Simulation summary

Calculations on lanthanum yttrium oxide [P3m1, trigonal] (pressurized to 3 GPa) with r2SCAN (remark: doubtful) yield a hole mass (harmonic mean over directions) of 1.206 m_e. Calculations on B2 ScRu [Pm-3m] with LDA yield a density of states within about 0.2 eV of the Fermi level of 0.906 states/eV per atom and a mean Fermi velocity of 5.310 10⁵ m/s. With GFN1-xTB (tight binding), we obtain for SiSn [P-6m2] a volume of 27.3 Å³/atom. Calculations on thallium antimony telluride [R$\bar{3}$m, rhombohedral] with PET-OMAD-S (machine-learned potential) yield a volume of 32.2 Å³/atom. As measured, it has a volume of 32.93 Å³/atom (diffraction). Calculations on BeCu [R$\bar{3}$m, rhombohedral] with PBEsol yield a lattice constant a of 3.771 Å, a lattice constant c of 4.616 Å, a density of 6.359 g/cm³, a mean distance to the nearest neighbour of 2.308 Å and a mean distance from Be to its 8 nearest neighbours of 2.309 Å. With PBE, we obtain for CuAu-ordered InGaP$_2$ ((001) in-plane biaxial strain of +1%) a hole mass (harmonic mean over directions) of 0.167 m_e. With LDA, we obtain for copper indium telluride [I$\bar{4}$2d, tetragonal] (pressurized to 6 GPa) a volume of 26.1 Å³/atom. As measured, CuInTe2 (I-42d) at ambient pressure has a volume of 29.33 Å³/atom (diffraction). Calculations on LaPb$_3$Te$_4$ [Pm$\bar{3}$m, cubic] with rev-vdW-DF2 (remark: doubtful) yield a density of states within about 0.4 eV of the Fermi level of 0.479 states/eV per atom and an energy of mixing from LaTe and PbTe in the Fm-3m structure of 36.91 meV/atom.